Simulation summary

According to PBE+D3(BJ), In5P3As2 [Cm] has a calculated lowest direct bandgap of 0.232 eV. Experimentally, In5P3As2 (alloy, F-43m) has a band gap of 0.93 eV (film, 4 K, photoluminescence).
According to DFT-r2SCAN, L10 NiPt [P4/mmm] has a mean atomic volume of 13.1 Å3/atom.
According to MACE-MPA-0 (machine-learned potential), tetragonal Co2Ni3Si10 [I4/mmm] has a bulk modulus B_0 of 186 GPa.
At the MS2 level, a 2D slab of Bi2SeTe2 shows an electron affinity χ of 4.53 eV.
According to DFT-PBEsol, D022 Ni3V has a D(E) averaged from about 0.2 eV below to about 0.2 eV above E_F of 0.659 states/eV per atom and a Fermi velocity averaged over the Fermi surface of 2.740 10⁵ m/s.
At the mBJ level, ScGaN2 [R-3m] shows a calculated band gap E_g of 2.45 eV.
At the DFT-PBEsol level, MgGeSb2 [Pna21] (-1% biaxial strain in the (001) plane) shows a ΔE vs. the undeformed cell of 1.679 meV/atom and an average in-plane stress (σ_xx + σ_yy)/2 (tensile > 0) of -0.842 GPa.
At the DFT-PBE level, cubic Ag3Pt [Pm-3m] (+1.5% biaxial strain parallel to (001)) shows a Fermi velocity averaged over the Fermi surface of 8.605 10⁵ m/s.
At the DFT-PBEsol level, GaSb [Pa-3] (remark: without LO-TO splitting) shows an ω_max(Γ) of 203 1/cm. In experiments on GaSb (F-43m), the highest zone-centre phonon is 226 cm⁻¹ (by Raman scattering, on a bulk sample).
According to DFT-PBE, tetragonal CCr3NbRh2 [I-42d] has a cell length a of 8.054 Å and a cell length c of 11.49 Å.
At the rev-vdW-DF2 level, rhombohedral BiGeSbTe4 [R3m] (+1.2% axial strain in the [1-100] direction) shows a cell length c of 41.14 Å, a density ρ of 6.780 g/cm3, a mean nearest-neighbour (NN) spacing of 3.025 Å, a min. Bi–1NN distance of 3.092 Å, a longest Bi bond length in the first coordination shell of 3.224 Å and an average transverse strain of -0.382 %.
According to DFT-PBE, orthorhombic Co3Fe [Pmm2] (+1% biaxial strain parallel to (001)) has a magnetization M of 1.79 Bohr magnetons per atom.
According to DFT-PBEsol, WMo3 [P2/m] (-1.5% biaxial strain in the (001) plane) has a cell length a of 2.680 Å, a b of 4.372 Å, a cell length c of 5.267 Å, a density ρ of 12.87 g/cm3, a mean nearest-neighbour (NN) spacing of 2.680 Å and a min. W–1NN distance of 2.680 Å.
According to SevenNet-l3i5 (machine-learned potential), trigonal PbTe2Zn [P3m1] has a C11 of 42.07 GPa, a C12 of 20.14 GPa, a C13 of 19.25 GPa, a C33 of 54.08 GPa and a C44 of -0.20 GPa.
At the revPBE+D3(BJ) level, tetragonal Ba4KOSb3 [I4/mcm] shows a calculated lowest direct bandgap of 1.134 eV.
According to LAK, orthorhombic Mo3ReSe8 [Imm2] (remark: doubtful: it includes the strain energy of another functional's geometry) has a formation energy per atom of -0.50 eV atom⁻¹.